Computed values

1. TiHfO4 [P2/c]: r²SCAN+rVV10 heat of formation -3.61 eV atom⁻¹ [expt.: TiHfO4 (orthorhombic alpha-PbO2 type, disordered, Pbcn): formation enthalpy -2034 kJ/mol (powder, 298 K, oxide-melt solution calorimetry with tabulated oxide enthalpies)]
2. Al31Ge16BiS16 [P2]: r²SCANh heat of formation -0.50 eV atom⁻¹